Q: What does vdW-DF-cx give for tellurium disulfide (TeS2) in P-3m1?
A: The mass per unit volume is 4.45 g/cm3.

Task: estimate the r²SCAN+rVV10 result for TlKTe in Pnma.
Answer: bulk modulus B 18 GPa

Task: estimate the r²SCANh result for germanium telluride (GeTe) in R-3m.
Answer: theoretical E_g 0.49 eV
In experiments on GeTe (amorphous), the optical gap is 0.7 eV (298 K, Tauc gap).

Q: What does r²SCAN give for In2MgSe3 in P3m1?
A: The magnetic moment per atom is 0.00 μB/atom.

Task: estimate the r²SCAN result for ordered Mg0.75Zn0.25O in Pm-3m.
Answer: a-axis lattice thermal conductivity at 300 K (r2SCAN, phonon BTE) 23.15 W/mK, κ_lat,b (300 K, BTE, r2SCAN) 23.15 W/mK, phonon thermal conductivity along the c axis at 300 K from r2SCAN Boltzmann transport calculations 23.15 W/mK, phonon MFP at 50% of cumulative κ_L at 300 K from the Boltzmann transport equation with r2SCAN 147.7 nm, κ_L (avg., isotopically pure, 300 K, r2SCAN-BTE) 24.03 W/mK and four-phonon (4ph) share of scattering among the phonons responsible for heat transport at 300 K from the Peierls–Boltzmann equation in r2SCAN 8.0 %

Task: estimate the r²SCAN, of the electrons alone, at long wavelengths result for Mg2Si5O12 in Ima2.
Answer: Δn 0.019 and index of refraction 1.491

Q: What does r²SCAN give for Sn2Ir in Fm-3m?
A: The volume per atom is 21.5 A^3/atom.
Experiment gives it a volume of 21.22 Å³/atom (diffraction).

Task: estimate the r²SCAN result for Zr2S(10-10) in P63/mmc.
Answer: surface energy σ 1.68 J/m^2

Q: What does r²SCAN give for Al6ZrSc in Fm-3m (spin-orbit: if heavy)?
A: The r2SCAN resistivity of a square wire of width 8 nm at 300 K, including any spin-orbit correction is 32.3 μΩ cm.

Task: estimate the r²SCAN+rVV10 result for CuSi2BS6 in I-42d.
Answer: formation energy -0.62 eV/atom

Q: What does r²SCAN, for the best-conducting or the mean polarisation give for Zn5LiN4 in P-42m (wavelength: 633, thickness: 10)?
A: The lowest plasmon excitation energy (polarization-averaged or polarized along the best-conducting direction) is 1.86 eV.

Task: estimate the the Boltzmann equation for a metal (r²SCAN, scaled by Ziman's formula, with PBEsol's spin-orbit correction) result for Ta3C2N in P63/mmc (spin-orbit: if heavy).
Answer: electrical resistivity due to phonon scattering at 77 K in the Ziman approximation, using r2SCAN with any correction for spin-orbit interaction 5.83 μΩ cm

Q: What does r²SCAN give for Mg2CaP2 in P-3m1?
A: The volume per atom is 21.5 A^3/atom.

Task: estimate the r²SCAN+U result for sodium metavanadate (NaVO3) in Pm.
Answer: magnetic moment per atom 0.00 μB/atom

Q: What does r²SCAN+rVV10 give for the (10-13) surface of Mo2Tc in P-3m1?
A: The surface energy σ is 3.37 J/m^2.

Task: estimate the derived from AMSET without the carriers' screening of phonons (r²SCAN's bands fitted to HSE06's, with spin-orbit coupling), and from the phonons' Boltzmann equation (r²SCAN+rVV10) result for ordered Sn0.5Ge0.5S in P21/c (temperature: 300).
Answer: peak n-type ZT at 600 K with the lattice thermal conductivity scaled from 300 K 0.76

Task: estimate the r²SCAN+U result for Mo3Nb2O14 in P21/m (remark: without LO-TO splitting).
Answer: highest optical phonon frequency at Γ 1036 cm^-1

Task: estimate the HSE06 result for CuLaBaTe3 in Pnma.
Answer: formation energy -1.54 eV/atom

Q: What does r²SCAN+rVV10 give for the (20-1) surface of PdV2S6 in C2/m?
A: The work function φ is 5.80 eV.

Task: estimate the r²SCAN result for ordered Ga0.2Al0.8 in I4/mmm.
Answer: formation energy 0.04 eV/atom

Q: What does r²SCAN give for InNaP in C2/m?
A: The bulk modulus B is 35 GPa.

Q: What does r²SCAN's bands fitted to HSE06's (with spin-orbit coupling) give for copper antimony ditelluride (CuSbTe2) in C2/m?
A: The E_g of the adopted band structure in HSE06 with spin-orbit interaction is 0.43 eV.

Q: What does r²SCAN give for Be4ZnO5 in P21?
A: The volume per atom is 7.7 A^3/atom.

Q: What does PBE0, of the electrons alone, at long wavelengths give for kyanite (Al2SiO5) in P-1?
A: The index of refraction is 1.699 and the Δn is 0.015.
Measurements on it find a refractive index of 1.722 (kyanite, triclinic, at 589 nm, single value for biaxial crystal) and a size of the birefringence of 0.016 (kyanite, single crystal, at 589 nm, maximum birefringence).